AM05 predicts that In2Ga3P3Te3 [Pmm2] (remark: doubtful: it includes the strain energy of another functional's geometry) has a formation energy of -0.3 eV/atom.
r2SCAN gives tetragonal WRu₃ [P4/mmm, #123] an average DOS within approximately ±0.2 eV of the Fermi level of 0.922 states/eV per atom, a Drude plasma energy ħω_p averaged over directions of 7.224 eV, an in-plane Drude plasma frequency of 7.835 eV, a Drude ħω_p (c-axis component) of 5.812 eV, a (ρλ)_avg over directions of 5.885 10⁻¹⁶ Ω m² and a (ρλ)_ab of 4.854 10⁻¹⁶ Ω m².
LDA gives tetragonal Nb₂PtNi [P4/mmm, #123] a frequency of the lowest Γ-point optical mode (negative values denote imaginary frequencies) of 119.8 cm-1.
HSE06+D3(BJ) predicts that monoclinic Bi₂OSeCl₂ [Cm, #8] has a calculated band gap Eg of 2.5 eV.
HISS gives CsCl-type CoHf (remark: not the ground state) a magnetic moment per atom of 0.5 μB/atom.
LDA predicts that monoclinic InGaTe₃ [P2₁/m, #11] has a cell volume per atom of 31 Å^3/atom.
PBEsol+DMFT gives tetragonal Ti₃Mn₂Fe [P4/mmm, #123] a largest long-lived d-shell local moment in the paramagnetic state of 0.412 μB, an instantaneous d-shell moment (maximum over sites) of 1.941 μB and a quasiparticle mass enhancement of 1.381.
DD-r2SCANH+SOC predicts that rhombohedral CdIn₄P₄Se [R3m, #160] has a calculated minimum direct band gap of 1.317 eV.
rev-vdW-DF2 predicts that tetragonal Ti₂Ge [P4/nmm, #129] has a formation energy of -0.6 eV/atom.
ωB97X gives monoclinic ordered GeSe₀.₅S₀.₅ [Cm, #8] a calculated band gap Eg of 3.5 eV. Measurements on GeSe0.5S0.5 (alloy, Pnma) find a band gap of 1.28 eV (optical absorption).
PBEsol predicts that tetragonal LaRh₂NiB [P4/mmm, #123] has a cell volume per atom of 14 Å^3/atom.
PET-OMat-S (machine-learned potential) predicts that monoclinic Cd₃Sc₃Sb₃SeS₂ [Cm, #8] (remark: without LO-TO splitting) has a highest Γ-point phonon frequency of 320 cm-1.
r2SCAN predicts that La3Au3Sb2AsH3 [R3] has a formation energy of -0.9 eV/atom.
LDA predicts that NbRuRhGa [F-43m] has a cell volume per atom of 14 Å^3/atom.
rVV10 gives HgPtCl6 [C2/m] a conduction-band effective mass of 1.24 m_0.
HISS gives orthorhombic Nb₄MoN₅ [Amm2, #38] a calculated band gap Eg of 0.0 eV.
r2SCAN predicts that tetragonal CdSnZn₂Te₄ [I-4, #82] (+1.5% axial strain in the [001] direction) (remark: without LO-TO splitting) has a highest Γ-point phonon frequency of 170 cm-1.
BLYP predicts that orthorhombic LaSnSiSb [Pmmm, #47] (remark: doubtful: it includes the strain energy of another functional's geometry) has a ΔE_mix vs. P4/mmm LaSn₂Sb and P4/mmm LaSi₂Sb of 12.16 meV/atom.
PET-OMat-S (machine-learned potential) gives rhombohedral CsTl₂InCl₆ [R3, #146] a frequency of the lowest Γ-point optical mode (negative values denote imaginary frequencies) of 27.16 cm-1.
HSE06 gives monoclinic HfTa₃Rh₄ [Cm, #8] (+1.6% (001) biaxial strain) an average DOS within approximately ±0.2 eV of the Fermi level of 0.528 states/eV per atom.
r2SCAN gives orthorhombic perovskite LaInO₃ (-2.25% uniaxial deformation along [100], cell otherwise fixed) a nearest-neighbor distance averaged over all atoms of 2.193 angstrom, a shortest O–neighbor distance in the first coordination shell of 2.142 angstrom and a distance from O to its farthest first-shell neighbor of 2.487 angstrom.
HSE06 gives trigonal Sc₂N [P-3m1, #164] a second-order elastic constant C44 of 4.38 GPa.
PBEsol gives monoclinic Ta₁₀PdPt [C2/m, #12] an average DOS within approximately ±0.4 eV of the Fermi level of 0.858 states/eV per atom, a polycrystalline shear modulus in the Voigt-Reuss-Hill approximation of 73.24 GPa, a Hill Young's modulus EH of 197.8 GPa, a maximum phonon frequency at Γ (simulation cell) of 185.6 cm-1, a Hill-averaged Poisson ratio of 0.350 and a longitudinal sound velocity vl (polycrystalline) of 4.310 km s⁻¹.
rVV10 predicts that monoclinic SbS₂ [C2/m, #12] (-1% (001) biaxial strain) has a cell volume per atom of 24 Å^3/atom.